DFT results

* α-SnS, -1% uniaxial strain along [001]: DFT-PBEsol (remark: doubtful: it relaxed to a cell whose proportions differ from the given one's by over 8%) lowest optical phonon at the zone centre (negative if imaginary) 36.25 cm⁻¹, mean lattice thermal conductivity at 300 K 1.987 W/(m K), mean lattice thermal conductivity at 300 K with a single isotope of each element 2.014 W/(m K) [observed: unstrained SnS (Pnma): thermal conductivity 1.918 W/(m K) (polycrystal, 99% dense, 323 K, total conductivity from thermal diffusivity)]
* HgMg4STe4 (R3m, no. 160): DFT-PBEsol mean electron effective mass 0.10 electron masses
* MgLi2Br4 (Cmmm, no. 65), +1.5% shear strain between [100] and [001]: DFT (r2SCAN) energy relative to the unstrained cell 0.174 meV/atom, shear stress 0.156 GPa
* In5AlAs6 (P3m1), -1.5% uniaxial strain along [1-100]: DFT-PBEsol (remark: without LO-TO splitting) highest zone-center phonon frequency 345 cm⁻¹